First-principles data

When the (010) surface plane of PdSeS (#29) (d_slab = 17.1 Å) is calculated with GGA-PBEsol, the computed E_gap is 0.0 eV. In the lab, bulk PdSeS (alloy, Pbca) shows a band gap of 0.65 eV.
When a (001) film of TiSi₂ (titanium disilicide) (thickness ≈ 8 Å) is calculated with SCAN, the vacuum work function is 3.8 eV.
We ran HSEsol on Ce₂O₂Te (cerium oxytelluride) (#139) and found that its maximum spin magnetic moment on a single atom is 0.966 μ_B.
We ran r2SCAN meta-GGA on the (110) surface plane of LaNi₂SiGe (#107) (d_slab = 6.2 Å) and found that its computed E_gap is 0.0 eV.
We ran PBE0@PBE on the (0001) surface plane of alpha-quartz germanium(IV) oxide (d_slab = 9.6 Å) and found that its computed smallest valence-to-conduction band gap at the same k-point is 6.103 eV. Experimentally, bulk GeO2 (hexagonal, quartz type, P3121) has a band gap of 6.6 eV.
When HfZr4Nb2N7 (C2/m) is calculated with GGA-PBEsol (remark: doubtful: it includes the strain energy of another functional's geometry), the formation energy is -1.7 eV atom⁻¹.
We ran GGA-PBEsol on the (101̄0) surface plane of TaCr₂ (#194) (d_slab = 8.4 Å) (remark: doubtful) and found that its vacuum work function is 4.4 eV.
When zircon-type ZrSiO₄ is calculated with GGA-PBE (remark: doubtful: it includes the strain energy of another functional's geometry), the formation energy is -3.1 eV atom⁻¹. Experimentally, ZrSiO4 (I41/amd) has a formation enthalpy of -2033.4 kJ/mol (zircon, 298 K).
When a sheet of Al₆Te₂SSe₃ is calculated with GGA-PBEsol (remark: doubtful), the CBM depth below vacuum is 3.8 eV.
When AlVTe₄ (#10) is calculated with PBE+D3(BJ), the density of electronic states g(E) within roughly 0.2 eV on either side of the Fermi level is 0.612 states/eV per atom, the spin polarization P close to the Fermi level is 30.82 % and the maximum spin magnetic moment on a single atom is 1.072 μ_B.
When the (001) surface plane of t-lanthanum orthoniobate (d_slab = 8.8 Å) is calculated with r2SCAN meta-GGA (remark: doubtful: it includes the strain energy of another functional's geometry), the E_surf is 0.8 J m⁻².
When the (11-20) surface of InBP2 (R3m) (5.4 Å film) is calculated with GGA-PBEsol, the CBM depth below vacuum is 4.1 eV.
We ran AM05 on the (001) surface plane of CsSi (cesium monosilicide) (#63) (d_slab = 9.7 Å) (remark: doubtful: it includes the strain energy of another functional's geometry) and found that its E_surf is 0.3 J m⁻².
When WVN2 (P-3m1) is calculated with PET-MAD-S 1.6 (machine-learned potential), the V/N is 9 Å³/atom.
When the Cl_{S} defect in rock-salt strontium monosulfide (site fraction 1/16) is calculated with HSE06 hybrid DFT, the computed largest energy gap near the Fermi level is 3.118 eV, the computed highest occupied to lowest unoccupied eigenvalue gap is 0.000 eV, the total spin magnetic moment of the cell is 1 μ_B and the maximum spin magnetic moment on a single atom is 0.017 μ_B. Experiment gives undoped SrS (rock salt, Fm-3m) a band gap of 4.3 eV (indirect).
When a neutral Y vacancy in YHfFe4 (F-43m) (24-atom cell, from the pure elements) is calculated with GGA-PBEsol, the formation energy E_f is 3.0 eV.
When the (100) surface plane of t-hafnium(IV) oxide (d_slab = 19.7 Å) is calculated with GGA-PBEsol, the ionisation energy is 5.8 eV.
When MgHf₂O₅ (#63) is calculated with MACE-MPA-0 (machine-learned potential), the frequency of the lowest Γ-point optical mode (negative values denote imaginary frequencies) is 61.39 1/cm.
We ran r2SCAN meta-GGA on a neutral Ni vacancy (next to 2 Co and 10 Ni) in CoNi3 (Cmmm) (32-atom cell) and found that its density of electronic states g(E) within roughly 0.4 eV on either side of the Fermi level is 1.029 states/eV per atom, its spin polarization P close to the Fermi level is -73.04 %, its total spin magnetic moment of the cell is 31.34 μ_B and its maximum spin magnetic moment on a single atom is 2.009 μ_B.
We ran GLLB-SC on a sheet of TiSn₂S₆ (#12) (2-layer) and found that its computed E_gap is 1.3 eV.
When the (101̄0) surface plane of wurtzite gallium monoarsenide (#186) (d_slab = 7.0 Å) is calculated with GGA-PBE, the ionisation energy is 5.0 eV. Experimentally, GaAs (phase not stated) has an ionisation energy of 5.47 eV (photothreshold).
When ZnScAlO₄ (#74) is calculated with r2SCAN meta-GGA, the formation energy is -3.0 eV atom⁻¹.
When beta-K2SO4-type dibarium silicate is calculated with PBE0@PBE, the computed largest energy gap near the Fermi level is 7.395 eV and the computed highest occupied to lowest unoccupied eigenvalue gap is 7.395 eV.
We ran PW91 on a (001) film of ScAg₂ (about 14 Å thick, with zinc in place of the outermost silver) and found that its density of electronic states g(E) within roughly 0.2 eV on either side of the Fermi level is 0.751 states/eV per atom.